formula & space group & system & theory & remark & result & experiment \\
\hline
tetragonal CdZnS2 & P-4m2 & neutral S vacancy (V(S)), 32-atom cell, chemical potentials of the pure elements & r²SCAN & - & ΔE_f 2.99 eV & - \\
ScZnInO4 & R3m & neutral In vacancy, 28-atom cell & HSE & - & computed largest spacing between adjacent energy levels near the Fermi level 1.793 eV; computed HOMO-LUMO energy gap ΔE_HL 0.343 eV; total magnetization of the cell 3 μB; max. atomic spin moment m_s 0.561 μB & - \\
monoclinic YSc2AlN4 & P2/m & - & DFT-LDA & doubtful: it includes the strain energy of another functional's geometry & ΔE_mix vs. Cmmm YSc3N4 and Cmmm YAl3N4 78.37 meV per atom & - \\
tetragonal In2AlGaSb4 & I-42m & - & GGA-PBE & - & computed HOMO-LUMO energy gap ΔE_HL 0.183 eV & - \\
rock-salt KH (001) & - & 22.4 Å slab & optB88-vdW & - & E_vac − E_CBM 0.31 eV & - \\
CoCu2 & Fm-3m & (111) surface, 16.0 Å film & MEAM (force field) & doubtful: the cells may differ in a second way, such as a distortion that only some of them made, so their differences needn't come from the stated change & E_surf 0.32 J/m^2 & - \\
tetragonal Ta2SnGeO8 & I-4 & - & GGA-PBE & - & harmonic mean of the directional hole effective masses 0.970 mₑ & - \\
sinoite (Si2N2O) & - & (010) face, 11.0 Å slab & r²SCAN & - & ionisation energy 6.85 eV & - \\
hexagonal BaSi2 (11-20) & P6/mmm & 8.2 Å slab & PBE+D3 & doubtful: it includes the strain energy of another functional's geometry & E_surf 0.47 J/m^2 & - \\
monoclinic Co4Pt2Ni (100) & C2/m & 4.2 Å slab & optB88-vdW & doubtful: it includes the strain energy of another functional's geometry & E_surf 2.43 J/m^2 & - \\
orthorhombic PbO & Pmn21 & isolated sheet, number of layers: 1 & HSE06@PBE & - & computed band gap E_g 3.25 eV & bulk PbO (tetragonal alpha-PbO, P4/nmm): band gap 1.9 eV (optical measurement) \\
WMoS4 & - & sheet, under +2% of biaxial strain in its plane & HSE & - & ionisation energy 6.16 eV & - \\
wurtzite InP (10-10) & - & 7.1 Å slab & r²SCAN & - & E_vac − E_CBM 3.87 eV & InP (F-43m): electron affinity 4.4 eV (approximate value) \\
monoclinic TaMo3S5Te3 & Pm & neutral S vacancy (V(S)) (site 4 of 5), 24-atom cell, chemical potentials of the pure elements & DFT-LDA & doubtful: it includes the strain energy of another functional's geometry & ΔE_f 3.33 eV & - \\
orthorhombic Ag6ZnSn & Pmm2 & neutral antisite Ag on the Sn sublattice (Ag(Sn)), 32-atom cell, chemical potentials of the pure elements & GGA-PBEsol & - & ΔE_f 0.11 eV & - \\
trigonal TiMoSSe3 & P3m1 & - & PBE+D3(BJ) & - & density of states within about 0.4 eV of the Fermi energy 0.264 states/eV per atom & - \\